Task: estimate the HSE06@PBE result for GaB5N3P3 [P-6m2, No. 187] (at 2 GPa).
Answer: computed E_g^dir 0.910 eV

Task: estimate the PBE0@PBE result for Zr2Si2SO7 [Cm, No. 8].
Answer: computed E_g^dir 5.603 eV

Q: What does HSE06@PBE give for MgZn2O3 [P63mc, No. 186]?
A: The computed E_g^dir is 3.060 eV.
In experiments on MgZn2O3 (alloy, P63mc), the band gap is 3.99 eV (film, optical transmission).

Q: What does HSE06 give for Ca2ZrTiO6 [P4/mmm, No. 123]?
A: The computed E_g^dir is 4.042 eV.

Q: What does HSE06 give for RuFeS4 [P2/m, No. 10] (+0.5% biaxial strain in the (010) plane)?
A: The computed E_g^dir is 2.301 eV.

Task: estimate the PBE0 result for anatase TiO2 [I41/amd] (-1% biaxial strain in the (001) plane).
Answer: computed E_g^dir 4.793 eV
Measurements on unstrained TiO2 (anatase, I41/amd) find a smallest direct gap of 3.5 eV.

Task: estimate the PBE+D3(BJ) result for CdSnO2 [Imma, No. 74].
Answer: computed E_g^dir 1.004 eV

Task: estimate the PBE0@PBE result for Cs3LuBr6 [Fm-3m, No. 225] (at 1 GPa).
Answer: computed E_g^dir 6.100 eV

Q: What does vdW-DF-C09 give for KHV2O6 [R3, No. 146] (on the lattice of AgHV2O6)?
A: The computed E_g^dir is 2.304 eV.

Task: estimate the PBE result for MoWS4 [P-6m2, No. 187].
Answer: computed E_g^dir 1.567 eV
In the lab, Mo0.5W0.5S2 (alloy, 2H, P63/mmc) shows a smallest direct gap of 1.94 eV (80 K, reflectance spectroscopy).

Task: estimate the HSE06@PBE result for PdZnP4 [Pc, No. 7] (-3% uniaxial strain along [001]).
Answer: computed E_g^dir 1.335 eV

Task: estimate the HSE03 result for cubic gallium nitride.
Answer: computed E_g^dir 2.568 eV
As measured, GaN (F-43m) has a band gap of 3.3 eV (zincblende, 0 K, direct).

Task: estimate the HSE06@PBE result for InGa4BN6 [P3m1].
Answer: computed E_g^dir 2.009 eV

Q: What does GW (G0W0@PBE) give for B8 magnesium telluride (+2% biaxial strain in the (10-10) plane)?
A: The computed E_g^dir is 2.916 eV.
Measurements on unstrained MgTe (zincblende, F-43m) find a band gap of 3.4 eV (direct, low temperature).

Q: What does LDA give for cubic diamond (carbon)?
A: The computed E_g^dir is 5.640 eV.
Measurements on it find a smallest direct gap of 7.3 eV (ultraviolet reflectance with Kramers-Kronig analysis).

Task: estimate the PW91 result for hexagonal manganese telluride (-4.5% uniaxial strain along [0001]) (remark: doubtful: the gap is so narrow that the bands may be crossed or inverted).
Answer: computed E_g^dir 0.364 eV
Experiment gives unstrained MnTe (NiAs type, P63/mmc) a smallest direct gap of 1.3 eV (approximate).

Task: estimate the HSE06@PBE result for A-type Lu2O3 [P-3m1] (+1.5% biaxial strain in the (0001) plane).
Answer: computed E_g^dir 5.757 eV
Experiment gives unstrained Lu2O3 (cubic, Ia-3) a band gap of 5.8 eV.

Task: estimate the r2SCAN+D3(BJ) result for hexagonal lanthanum oxide [P-3m1, No. 164] (+1% uniaxial strain along [0001]).
Answer: computed E_g^dir 4.360 eV
In experiments on La2O3 (C-form, Ia-3), the optical gap is 5.6 eV (film, onset of strong absorption, UV absorption edge).

Task: estimate the PBEsol result for a two-dimensional crystal of SnSiSSe3 (on the lattice of SnGeSSe3).
Answer: computed E_g^dir 0.464 eV

Q: What does PBE give for Ag2CO3 [P21/m] (+1.2% shear strain between [100] and [010])?
A: The computed E_g^dir is 1.190 eV.

Q: What does HSE06@PBE give for monoclinic hafnium oxide [P21/c, No. 14] (+1% uniaxial strain along [010])?
A: The computed E_g^dir is 5.905 eV.
As measured, unstrained HfO2 (monoclinic, P21/c) has a smallest direct gap of 5.61 eV (powder, 300 K, diffuse reflectance).

Task: estimate the HSE06@PBE result for Y2SiWO8 [I-4, No. 82] (+1.5% uniaxial strain along [001], other dimensions held).
Answer: computed E_g^dir 4.847 eV

Q: What does PBE give for SrInAlO4 [R3m]?
A: The computed E_g^dir is 2.211 eV.

Q: What does GW (G0W0@PBE) give for Mg4H7F [Amm2, No. 38] (-1.5% uniaxial strain along [010])?
A: The computed E_g^dir is 6.982 eV.

Task: estimate the HSE06+D3(BJ)-ATM result for TiSi2O6 [C2, No. 5] (+1% biaxial strain in the (100) plane).
Answer: computed E_g^dir 6.136 eV

Q: What does PBE give for NaBaTiBiO6 [F-43m, No. 216] (+2% uniaxial strain along [001]) (remark: doubtful)?
A: The computed E_g^dir is 0.627 eV.

Q: What does GFN1-xTB (tight binding) give for 2H-SiC [P63mc] (+1% uniaxial strain along [0001])?
A: The computed E_g^dir is 4.144 eV.
In the lab, unstrained SiC (3C, F-43m) shows a smallest direct gap of 6.0 eV (298 K).

Task: estimate the PBEsol result for ScLuTa2O8 [P2, No. 3].
Answer: computed E_g^dir 3.925 eV

Q: What does PBEsol give for Mg4SSeTe2 [P-42m, No. 111]?
A: The computed E_g^dir is 1.770 eV.

Q: What does PBE give for PbGeCO6 [P2, No. 3] (at 5 GPa) (remark: doubtful)?
A: The computed E_g^dir is 1.002 eV.

Task: estimate the PBEsol result for YLu2ScO6 [R3, No. 146] (-0.5% biaxial strain in the (11-20) plane).
Answer: computed E_g^dir 4.121 eV

Task: estimate the PBE result for SnSi2O6 [C2].
Answer: computed E_g^dir 3.443 eV